Simulation summary

Formula & Space group & System & Functional & Remark & Result & expt. \\
\hline
Ca6RhPt & Amm2 & neutral Ca vacancy (site 2 of 4), 24-atom cell & DFT (PBEsol) & - & density of states within about 0.4 eV of the Fermi energy 0.570 states/eV per atom & - \\
KMgAuSe2 & P2/c & neutral Mg interstitial, 30-atom cell, from the pure elements & hybrid DFT (HSE06) & doubtful: it includes the strain energy of another functional's geometry & formation energy E_f 0.57 eV & - \\
YFeGe & I4/mmm, tetragonal & (100) facet, 4.0 Å thick layer & DFT (r2SCAN) & doubtful & vacuum work function 3.48 eV & - \\
Ti2VSi6 & C222 & neutral V-on-Si antisite (next to 5 Si, 2 Ti and 3 V), 36-atom cell & DFT (r2SCAN) & - & density of states within about 0.4 eV of the Fermi energy 0.398 states/eV per atom & - \\
GaAl5P3Sb3 & Pmm2, orthorhombic & neutral P-on-Al antisite defect (next to 4 P), simulation box of 24 atoms & DD-RSH-CAM & doubtful & calculated largest eigenvalue gap in the neighborhood of the Fermi level 0.421 eV; calculated HOMO-LUMO energy gap ΔE_HL 0.421 eV & - \\
SrCaGe & P31m & Ta substituting for Sr, 1 in 9 & r2SCAN+D3(BJ)-ATM & - & ΔE_sub 3.80 eV & - \\
Cs2AgCuBr6 & I4/mmm, tetragonal & - & SG4 & - & spectral reflectance at 589 nm 15.68 %; refractive index n (λ = 589 nm) 1.297; absorption index k at 589 nm 0.936; refractive index n (λ = 193 nm) 2.199; absorption index k at 193 nm 0.659 & - \\
ZrNbNO3 & P21 & (100) surface, 5.0 Å film & DFT (r2SCAN) & - & EA 4.48 eV & - \\
Ni2PbPtO6 & R3, rhombohedral & substitutional Al on the Pb site, 1 out of 4 & HISS & - & net magnetic moment of the simulation cell (spin only) 1 μB; largest local spin magnetic moment μ_spin 1.751 μB & - \\
CrPdAs & Pnma, orthorhombic & (001) facet, 15.1 Å thick layer & DFT (PBEsol) & doubtful: the result may have an error that comes from the set-up or the analysis & largest local spin magnetic moment μ_spin 3.118 μB & - \\
WPd4 & R-3m & (10-11) surface, 4.8 Å film & DFT (r2SCAN) & - & calculated band gap 0.00 eV & - \\
Ba2Cu3BiO6 & P4/mmm & (101) surface, 11.0 Å film & TM & - & vacuum work function 3.39 eV & - \\
SrCuCrAs2 & I-4m2, tetragonal & - & DFT (r2SCAN) & - & density of states within about 0.4 eV of the Fermi energy 0.377 states/eV per atom; degree of spin polarisation around E_F 91.00 %; largest local spin magnetic moment μ_spin 3.190 μB & - \\
MgLaInSiO6 & I-4, tetragonal & - & DFT (LDA) & - & V/N 10.2 Å³ per atom & - \\
NiAs-type AlAs & - & substitutional Na on the Al site, 1 out of 18 & DFT (r2SCAN) & - & density of states within about 0.4 eV of the Fermi energy 0.304 states/eV per atom & - \\
CoCu4Al5 & C2/m, monoclinic & (010) facet, 8.0 Å thick layer & DFT (r2SCAN) & - & surface energy σ 1.61 J m-2 & - \\
Co3RhNi4Cu6 & Pm & - & DFT (PBEsol) & - & formation energy from the elements 0.05 eV atom⁻¹ & - \\
Pb2SiO4 & Pnma & - & DFT (r2SCAN) & - & calculated density 7.808 g/cc; mean distance to the closest neighbouring atom 1.823 angstrom; a-axis length 7.456 angstrom; cell length b 5.522 angstrom; c 10.47 angstrom; average Pb nearest-neighbor distance 2.290 angstrom & Pb2SiO4 (P2/m): density 7600 kg/m³ \\
Cu2ZnSnS3Se & P1, triclinic & - & DFT (r2SCAN) & - & a-axis length 5.481 angstrom; cell length b 5.485 angstrom; c 6.709 angstrom & - \\
YScNb2Ge2 & P4mm & neutral Ge vacancy (next to 4 Nb, 1 Sc and 4 Y), 24-atom cell, from the pure elements & vdW-DF-cx & doubtful: it includes the strain energy of another functional's geometry & formation energy E_f 3.96 eV & - \\
PdNi2Ge2 & Pm & - & BLYP & - & density of states within about 0.2 eV of the Fermi energy 0.470 states/eV per atom & - \\
Tb2Pd2In & P4/mbm, tetragonal & - & WC & - & net magnetic moment μ 2.37 μ_B/atom & saturation moment per atom 3.82 μB (in a saturating field, 2 K, magnetisation up to 14 T along the easy c axis) \\
Ta3Al2C & P4132, cubic & - & DFT (PBEsol) & - & calculated HOMO-LUMO energy gap ΔE_HL 0.000 eV & - \\
NbRu2Al & Fm-3m & Zr substituting for Nb, 1 in 8 & DFT (PBEsol) & - & ΔE_sub -0.29 eV & - \\